Simulation summary

formula	space group	case	theory	result	experiment
MgS	F-43m	-	first-order quasi-harmonic phonons in HSE06 (with r2SCAN's k-mesh correction)	vibrationally corrected HSE06 volume V at T = 300 K 22.89 Å^3/atom; HSE06 share of the thermal expansion from γ > 0 modes offset by γ < 0 modes at 300 K 33 %	MgS (Fm-3m): volume = 17.61 Å³/atom (diffraction)
CuZn₃C₂	P3m1	-	G0W0@r2SCAN	excited-electron lifetime at 2 eV from one-shot GW 13.5 fs; electron inelastic mean free path λ at 2 eV in the G0W0 approximation 9.9 nm; electron inelastic mean free path λ at 5 eV in the G0W0 approximation 2.7 nm; τh at 2 eV (G₀W₀) 12.5 fs; inelastic mean free path (IMFP) of 2 eV holes from G₀W₀ 8.0 nm	-
FeCoAl	P3m1	(11-20) surface	r²SCAN	γ_surf 2.18 J m-2	-
CsCl-type LiPb	-	-	r²SCAN	width of the photon-energy interval showing hyperbolic behaviour 0.00 eV; CIE 1976 a,b chroma 1; CIELAB lightness 99; CIELAB a* 0.00; b* (yellowness/blueness) 1; minimum plasma frequency over polarization directions 9.57 eV	-